{"compound": "Au₂SiPSb", "space_group": "Amm2", "method": "PBEsol", "volume per atom [Å3/atom]": 21.2}
{"compound": "PbSi", "space_group": "P3m1", "method": "PBE", "volume per atom [Å3/atom]": 26.7}
{"compound": "Ga2AlAs3", "space_group": "Cm", "method": "PET-OMat-S (machine-learned potential)", "volume per atom [Å3/atom]": 23.7}
{"compound": "Cu2NCl", "space_group": "P42", "method": "PBE", "volume per atom [Å3/atom]": 16.9}
{"compound": "anti-CdI2-type dititanium monoxide", "system": "at 2 gigapascals", "method": "PBE", "volume per atom [Å3/atom]": 12.2}
{"compound": "MgPbZr2S6", "space_group": "Pmm2", "system": "-0.5% biaxial strain in the (100) plane", "method": "PBEsol", "volume per atom [Å3/atom]": 27.0}
{"compound": "Sr2IrO4", "space_group": "I4/mmm", "system": "at 6 GPa", "method": "SevenNet-0 (machine-learned potential)", "volume per atom [Å3/atom]": 13.7, "expt.": "Sr2IrO4 (I41/acd) at ambient pressure: volume 13.89 Å³/atom (diffraction)"}
{"compound": "Ta2NbCo9", "space_group": "P4/mmm", "system": "-1.5% uniaxial strain along [110]", "method": "SevenNet-0 (machine-learned potential)", "volume per atom [Å3/atom]": 12.0}
{"compound": "TaPt3", "space_group": "Pmmn", "system": "-2% biaxial strain in the (001) plane", "method": "r2SCAN", "volume per atom [Å3/atom]": 15.3, "expt.": "unstrained TaPt3 (Pmmn): volume 15.39 Å³/atom (diffraction)"}
{"compound": "PdIn", "space_group": "Pm-3m", "method": "SevenNet-0 (machine-learned potential)", "volume per atom [Å3/atom]": 18.1}
{"compound": "Si2CGe", "space_group": "Cm", "method": "r2SCAN", "volume per atom [Å3/atom]": 15.1}
{"compound": "ZnSe", "space_group": "P63mc", "method": "PET-MAD-S 1.6 (machine-learned potential)", "volume per atom [Å3/atom]": 22.7, "expt.": "ZnSe (F-43m): volume 22.76 Å³/atom (diffraction)"}
{"compound": "orthorhombic ZnGeN2", "space_group": "Pna21", "method": "PBEsol", "volume per atom [Å3/atom]": 11.4, "expt.": "volume 11.40 Å³/atom (diffraction)"}
{"compound": "InGaTe2", "space_group": "I4/mcm", "system": "+3.6% biaxial strain in the (001) plane", "method": "PBE", "volume per atom [Å3/atom]": 32.7}
{"compound": "V₄Ni₄GaSi₃", "space_group": "P-43m", "method": "PBE", "volume per atom [Å3/atom]": 13.9}
{"compound": "BaTiO2S", "space_group": "P4/mmm", "system": "at 5 GPa", "method": "PBE+U", "volume per atom [Å3/atom]": 16.1}
{"compound": "ordered SbTe₀.₅Se₀.₅", "space_group": "P3m1", "system": "+1% equibiaxial strain in (0001)", "method": "PBE+D3(BJ)", "volume per atom [Å3/atom]": 29.0}
{"compound": "SiC (carborundum)", "space_group": "R-3m", "method": "LDA", "volume per atom [Å3/atom]": 10.8, "expt.": "SiC (R3m): volume 10.35 Å³/atom (diffraction)"}
{"compound": "Cd3Hg2Te5", "space_group": "R3m", "system": "-1% biaxial strain in the (100) plane", "method": "PBE", "volume per atom [Å3/atom]": 36.1}
{"compound": "L12 Fe₃Pt", "system": "+2% equibiaxial strain in (001)", "method": "PBE", "volume per atom [Å3/atom]": 13.0, "expt.": "unstrained Fe3Pt (Pm-3m): volume 12.97 Å³/atom (diffraction)"}
{"compound": "SnC (tin monocarbide)", "space_group": "P6₃mc", "system": "initial space group P63mc, form 1", "method": "PBE", "volume per atom [Å3/atom]": 16.4}
{"compound": "Pb₂PdHgO₄", "space_group": "P4/mmm", "method": "PBEsol", "volume per atom [Å3/atom]": 17.8}
{"compound": "TaTi₂C₃", "space_group": "P-3m1", "method": "PBEsol", "volume per atom [Å3/atom]": 10.3}
{"compound": "Al (aluminium)", "space_group": "Im-3m", "method": "CHGNet 0.3.0 (machine-learned potential)", "volume per atom [Å3/atom]": 17.1, "expt.": "Al (Fm-3m): volume 16.41 Å³/atom (diffraction)"}